Calculated properties

compound  symmetry  functional  result  experiment
intermetallic Ca3PdGa3Sn2  P-62m, hexagonal  r²SCAN  NN Ga–Ga separation 2.77 angstrom; Pd–Ga nearest-neighbor distance 2.77 angstrom; Ga–Sn nearest-neighbor distance 2.89 angstrom; Ca–Pd nearest-neighbor distance 2.92 angstrom  -
VOI2  Immm  r²SCAN+U+rVV10  ⟨q_Bader⟩(V) 1.79 e; ⟨q_Bader⟩(O) -1.09 e; ⟨q_Bader⟩(I) -0.35 e  -
nickel silicide Ni2Si  Pmmn, orthorhombic  r²SCAN  average volume per atom 10.8 Å^3/atom  Ni2Si (P63/mmc): volume = 10.51 Å³/atom (diffraction)
Dy1 K1 O12 P4  C2/c, monoclinic  r²SCAN  ΔHf -2.67 eV/atom  -
rubidium thallium vanadium fluoride Rb2TlV2F7  I4/mmm, tetragonal  HSE  magnitude of the largest V magnetic moment within atomic spheres 2.27 μ_B  -
Ba2PbB6O12  R-3c  r²SCAN  B–O nearest-neighbor distance 1.32 angstrom; Pb–O nearest-neighbor distance 2.55 angstrom; Ba–O nearest-neighbor distance 2.77 angstrom  -
intermetallic Ca2PtZn  P4/mmm, tetragonal  r²SCAN  average volume per atom 22.4 Å^3/atom  -
intermetallic Ta5Mn4Pd  P4/mmm, tetragonal  r²SCAN  DOS at EF with SOC 0.31 per eV per atom  -